Simulation summary

[HSE06] Cd3PbS2Te2 in Pm: formation enthalpy = -0.48 eV atom⁻¹
[r²SCAN50] rhombohedral MgNiSn2O6 in R3, spins alternating (0001) planes: computed band-gap energy = 8.00 eV
[PBEsol] orthorhombic ordered GaSb0.25As0.75 in Cmc21: cell volume per atom = 24.1 Å^3/atom
[HSE06] hexagonal Hf5Al4 in P63/mcm: compression modulus = 115 GPa
[rVV10] rhombohedral NbS2 in R-3m: compression modulus = 46 GPa [experimental value: NbS2 (3-layer polytype, R3m): bulk modulus = 57 GPa (powder X-ray diffraction in a diamond anvil cell to 14 GPa)]
[HSE06] SrS3 in Aea2, -2.4% biaxial strain in the (001) plane: unit cell dimension a = 6.818 angstrom, cell parameter along the b axis = 7.884 angstrom, unit cell dimension c = 7.452 angstrom, ρ_calc = 3.048 g/cc, mean nearest-neighbour distance = 2.288 angstrom, shortest center-to-vertex distance in the Sr coordination polyhedron = 2.977 angstrom
[PBEsol] orthorhombic ZrPd3Si5 in Imm2: electronic density of states near the Fermi level (within about 0.2 eV) = 0.384 states/eV per atom
[PET-OMat-S (machine-learned potential)] monoclinic MgZn3Hg2Te6 in C2 (remark: without LO-TO splitting): ω_max(Γ) = 257 cm⁻¹
[HSE06] mu-Nb6Fe7: cell volume per atom = 15.0 Å^3/atom
[r²SCANh] CaSbAsO6 in P-31m, on the lattice of SrSbAsO6: computed lowest direct band-gap energy E_dir = 4.283 eV
[rMS-RPBEl] trigonal GeSi3C3Sn in P3m1, -3% uniaxial strain along [0001], other dimensions held: electronic density of states near the Fermi level (within about 0.4 eV) = 0.109 states/eV per atom, axial stress under uniaxial loading (tensile positive) = -11.04 GPa
[PBEsol] rhombohedral InCoF6 in R-3: formation enthalpy = -2.08 eV atom⁻¹
[PBEsol] orthorhombic AgC2N3 in Pnma: cell volume per atom = 15.0 Å^3/atom [experimental value: volume = 14.53 Å³/atom (diffraction)]
[PBEsol+SOC] Co2Pt in P-3m1: net magnetic moment μ = 1.21 Bohr magnetons per atom
[MS-PBEl] cubic MoNi7 in Fm-3m (remark: doubtful): formation enthalpy = 0.07 eV atom⁻¹
[PBEsol] monoclinic Ca4Ni4Al in C2/m, +1.5% biaxial strain in the (010) plane, other dimensions held: electronic density of states near the Fermi level (within about 0.2 eV) = 0.534 states/eV per atom, strain energy = 3.545 meV/atom, mean in-plane stress σ∥ (positive = tensile) = 1.819 GPa
[HSE06] tetragonal Au3TaTe4 in P-42m (remark: doubtful: it includes the strain energy of another functional's geometry): formation enthalpy = -0.12 eV atom⁻¹
[HSE06] tetragonal ZnY2Pd3 in P4/mmm, +1% biaxial strain in the (001) plane (remark: doubtful: the k-mesh, or the interpolation on it, may be too coarse): electronic density of states near the Fermi level (within about 0.2 eV) = 0.502 states/eV per atom, strain energy = 1.549 meV/atom, mean in-plane stress σ∥ (positive = tensile) = 1.384 GPa
[r²SCAN] orthorhombic Pt2Ni3TiAl6 in Amm2, +0.75% uniaxial strain along [100]: unit cell dimension a = 2.867 angstrom, cell parameter along the b axis = 6.564 angstrom, unit cell dimension c = 17.15 angstrom, ρ_calc = 7.984 g/cc, mean nearest-neighbour distance = 2.526 angstrom, shortest center-to-vertex distance in the Pt coordination polyhedron = 2.586 angstrom
[PBEsol] rhombohedral Mg2ScTaO6 in R3: elastic constant C13 = 102.2 GPa, elastic constant C33 = 266.8 GPa, elastic constant C44 = 89.60 GPa, VRH Poisson's ratio = 0.277, polycrystalline P-wave velocity = 7.161 km s⁻¹, polycrystalline shear wave velocity = 3.977 km s⁻¹
[r²SCAN] trigonal Ba2SrFe3O9 in P-3m1, +2.25% shear strain between [11-20] and [1-100]: net magnetic moment μ = 0.80 Bohr magnetons per atom
[r²SCAN+SOC] CaRuC in P4/nmm: computed band-gap energy = 0.00 eV
[r²SCAN] rhombohedral ordered Ta0.5Nb0.5Mo6 in R-3, +1.5% biaxial strain in the (0001) plane: electronic density of states near the Fermi level (within about 0.4 eV) = 0.522 states/eV per atom, strain energy = 8.646 meV/atom, mean in-plane stress σ∥ (positive = tensile) = 5.647 GPa
[r²SCAN] rhombohedral Mg7Se5Te2 in R3m: ρ_calc = 3.450 g/cc, mean nearest-neighbour distance = 2.598 angstrom, unit cell dimension a = 4.301 angstrom, unit cell dimension c = 73.93 angstrom, mean Mg-site bond distance (CN = 4) = 2.639 angstrom